Task: estimate the PBEsol result for Nb3VN4 in P3m1.
Answer: density of states within about 0.2 eV of the Fermi energy 0.392 states/eV per atom

Q: What does HSE06 give for MgYCuP2 in P3m1?
A: The lattice parameter along the a axis is 4.039 Å, the cell parameter along the c axis is 6.715 Å, the ρ is 4.178 g cm⁻³, the mean nearest-neighbor separation is 2.532 Å and the shortest nearest-neighbor distance is 2.427 Å.

Task: estimate the HISS+SOC result for a Zn5S2SeTe2(11-20) slab in R3m (8.1 Å slab).
Answer: calculated energy band gap 3.03 eV

Task: estimate the r2SCAN+D3(BJ)-ATM result for an Y2Zr2O7(010) slab in C2/m (9.4 Å slab).
Answer: electron affinity (EA) 1.78 eV

Task: estimate the HSE06 result for Y7LuC3N in R3m.
Answer: density of states within about 0.4 eV of the Fermi energy 0.472 states/eV per atom and mixing enthalpy with respect to R-3m Y8C3N and R-3m Lu8C3N -0.839 meV per atom

Task: estimate the MACE-MPA-0 (machine-learned potential) result for Al substituting for Zn (6-fold site) in Y2AuZn5 in P21/m (1 in 20).
Answer: substitution energy -0.11 eV

Q: What does r2SCAN give for a CrCo4(001) slab in I4/m (5.2 Å slab) (remark: doubtful: the cells may be in different spin or electronic states, so their differences needn't come from the stated change)?
A: The density of states within about 0.2 eV of the Fermi energy is 0.813 states/eV per atom, the near-EF spin polarization is -18.47 % and the maximum local spin moment is 3.793 μB.

In the lab, LaGe (Cmcm) shows a volume of 26.46 Å³/atom (diffraction).
Task: estimate the PBEsol result for LaGe in P2_1/m.
Answer: volume per atom 26.0 A^3/atom